First-principles data

[mBJ] ZnSnO3 (zinc metastannate) (C2/m): computed band gap E_g = 2.51 eV; vs observed: ZnSnO3 (R-3): optical gap 3.7 eV (at an unstated temperature, by optical absorption)
[PBE+D3] BiCa2 (I4/mmm): computed band gap E_g = 0.00 eV
[HSE06@PBE] gamma-InSe (R3m): computed band gap E_g = 0.85 eV; vs observed: band gap 1.32 eV (rhombohedral, indirect)
[BLYP] NbSnS4, sheet: computed band gap E_g = 0.00 eV
[DFT (r2SCAN)] BiAsSeTe2, freestanding sheet: computed band gap E_g = 0.89 eV
[DFT (PBE)] SnGe3Si (R3m): computed band gap E_g = 0.00 eV
[GLLB-SC] Pb6SSe2Te3 (C2): computed band gap E_g = 1.24 eV
[hybrid DFT (HSE06)] In4Se3S (P3m1): computed band gap E_g = 1.17 eV
[hybrid DFT (HSE06)] SnAl2BaO6 (R32): computed band gap E_g = 1.66 eV
[HSE06@PBE] AlInN2 (P3m1): computed band gap E_g = 1.66 eV; vs observed: Al0.5In0.5N (alloy, wurtzite, P63mc): optical gap 2.56 eV (film, sputtered on sapphire, degenerate n-type 10^20-10^21 cm-3, Burstein-Moss shifted)
[DFT (PBEsol)] NbTaAl2N4O2 (P1): computed band gap E_g = 2.78 eV
[LAK] Ta2CaBaO6 (P4/mmm), external pressure of 10 GPa: computed band gap E_g = 0.00 eV